DFT results

When GaCu6Si [No. 25] is calculated with DFT (PBEsol), the density of states within about 0.2 eV of the Fermi energy is 0.272 states/eV per atom.

When ZnHg6SeTe6 [No. 160] (uniaxial strain ∥ [0001]: +2%) is calculated with Stillinger-Weber (force field), the strain-induced change in total energy is 2.078 meV per atom and the uniaxial stress (tension positive) is 1.052 GPa.

When GeBiSbTe4 [No. 166] (pressurized to 2 GPa) is calculated with r2SCAN+rVV10, the lattice parameter a is 4.243 angstrom, the c-axis lattice parameter is 81.42 angstrom, the crystallographic density Dx is 7.171 g/cm³, the average nearest-neighbor distance is 2.978 angstrom, the minimum distance from Te to its nearest neighbors is 2.948 angstrom and the largest Te–ligand distance in the first coordination shell is 3.219 angstrom.

We ran DFT (PBEsol) on Zr2Ti3N5 [R-3m] (+3% biaxial strain in the (0001) plane, other dimensions held) and found that its density of states within about 0.2 eV of the Fermi energy is 0.411 states/eV per atom, its strain-induced change in total energy is 33.49 meV per atom and its avg. in-plane stress (+ = tension) is 16.57 GPa.

We ran DFT (PBE) on Sn2GeSi3N8 [No. 6] (+0.75% [010]/[100] shear strain) and found that its average nearest-neighbor distance is 1.799 angstrom, its minimum distance from N to its nearest neighbors is 1.731 angstrom and its largest N–ligand distance in the first coordination shell is 2.058 angstrom.

When CrNb4TaN6 [No. 156] (uniaxial strain ∥ [11-20]: -0.8%) is calculated with DFT (r2SCAN), the lattice parameter a is 2.924 angstrom, the c-axis lattice parameter is 16.94 angstrom, the crystallographic density Dx is 9.166 g/cm³, the average nearest-neighbor distance is 2.184 angstrom, the minimum distance from Nb to its nearest neighbors is 2.200 angstrom and the largest Nb–ligand distance in the first coordination shell is 2.230 angstrom.

When AlGaAsSb [No. 160] (cell parameters taken from GaAlPSb) is calculated with DFT (PBE) (remark: doubtful), the CBM effective mass is 0.21 m_0.

When InGa2N3 [I-4m2] (-2% uniaxial strain along [001]) is calculated with GFN1-xTB (tight binding), the average volume per atom is 14.1 A^3/atom.

We ran hybrid DFT (HSE06) on titanium disulfide (TiS2) [No. 137] and found that its theoretical direct gap Eg,dir is 0.836 eV.

We ran vdW-DF-cx on InZr2C MAX phase [No. 194] ((0001)-plane biaxial strain: -3%) and found that its density of states within about 0.2 eV of the Fermi energy is 0.316 states/eV per atom.

When SnSi3O8 [No. 44] is calculated with SevenNet-0 (machine-learned potential), the modulus of rigidity (Hill average) is 129.7 GPa, the isotropic Young's modulus in the Voigt–Reuss–Hill (VRH) scheme is 327.7 GPa, the Γ-point frequency of the computational cell's topmost phonon branch is 927.4 cm⁻¹ and the configurational energy (Cmmm ordering taken as zero) is 8.507 meV per atom.

We ran revTPSS on NiCoTiSi3 [No. 160] ((0001)-plane biaxial strain: -2%) and found that its density of states within about 0.2 eV of the Fermi energy is 0.418 states/eV per atom.

When WTa3C2 [No. 164] (P-3m1 chemical order, 25% hetero-pairs) is calculated with DFT (r2SCAN), the crystallographic density Dx is 15.42 g/cm³, the average nearest-neighbor distance is 2.169 angstrom, the lattice parameter a is 3.101 angstrom and the c-axis lattice parameter is 19.42 angstrom.

We ran PET-MAD-S 1.6 (machine-learned potential) on WC-type niobium nitride (uniaxial strain ∥ [1-100]: +3%) and found that its average volume per atom is 11.2 A^3/atom. Measurements on unstrained NbN (P-6m2) find a volume of 10.44 Å³/atom (diffraction).

We ran DFT-LDA on GeSi7C8 [No. 156] and found that its theoretical band gap is 1.48 eV.

When GeSiCSn [No. 25] (pressurized to 4 GPa) is calculated with PBE+D3, the density of states within about 0.2 eV of the Fermi energy is 0.260 states/eV per atom and the mean Fermi speed is 8.727 10⁵ m/s.